Relaxed structures from a DFT study of H on O's site in ZrO2 (P42/nmc)

They can include metastable forms and reference structures, such as a clean host or a free molecule. Learned potentials proposed many of the starting structures, and made any amorphous part.

A periodic cell (HO39Zr20, charge -2, atomic moments summing to 0.7 μB), relaxed in r2SCAN with forces of up to 0.37 eV/Å left:
60
Lattice="3.6008 7.2017 -5.2272 3.6008 7.2017 5.2272 7.2017 -3.6008 -5.2272" pbc="T T T"
O 9.874 2.647 -8.063
O 8.095 4.499 -7.559
Zr 6.269 4.502 -6.51
Zr 9.879 4.509 -6.527
O 6.292 2.7 -5.513
O 9.9 2.708 -5.481
O 6.28 6.299 -5.49
O 9.939 6.295 -5.488
O 13.492 9.906 -5.496
O 8.085 0.879 -4.966
O 4.492 4.519 -4.965
O 8.091 4.499 -4.943
O 8.139 8.08 -4.949
O 11.707 8.106 -4.925
Zr 8.105 -1.196 -4.037
Zr 4.476 6.596 -4.036
Zr 8.102 2.625 -3.908
Zr 4.473 2.774 -3.907
Zr 8.025 6.279 -3.887
Zr 11.663 6.3 -3.91
Zr 8.06 9.878 -3.91
Zr 11.716 9.924 -3.908
O 2.661 2.674 -2.891
O 6.287 2.698 -2.92
O 9.915 2.725 -2.893
O 9.859 6.293 -2.878
O 9.888 9.902 -2.893
O 6.302 -0.859 -2.834
O 6.274 6.251 -2.83
O 6.303 9.958 -2.831
O 4.508 0.906 -2.329
O 8.111 1.036 -2.287
O 4.466 4.365 -2.287
O 8.068 4.49 -2.327
O 4.488 8.1 -2.322
O 8.082 8.102 -2.335
O 11.669 8.074 -2.338
O 8.108 11.73 -2.337
Zr 2.711 0.907 -1.302
Zr 6.312 0.897 -1.312
Zr 2.671 4.525 -1.303
Zr 6.263 4.507 -1.31
Zr 9.866 4.492 -1.308
Zr 6.3 8.096 -1.301
Zr 9.908 8.099 -1.281
Zr 6.304 11.681 -1.301
O 2.693 2.699 -0.268
O 6.291 2.7 -0.286
O 6.246 6.31 -0.258
O 9.898 6.3 -0.264
O 6.277 9.894 -0.253
H 0.881 0.925 -0.032
O 4.474 4.496 0.302
O 8.044 4.521 0.282
O 4.486 8.101 0.287
O 8.089 8.104 0.281
Zr 4.514 6.303 1.318
Zr 8.149 6.324 1.34
O 6.317 6.306 2.351
O 4.489 8.101 2.905
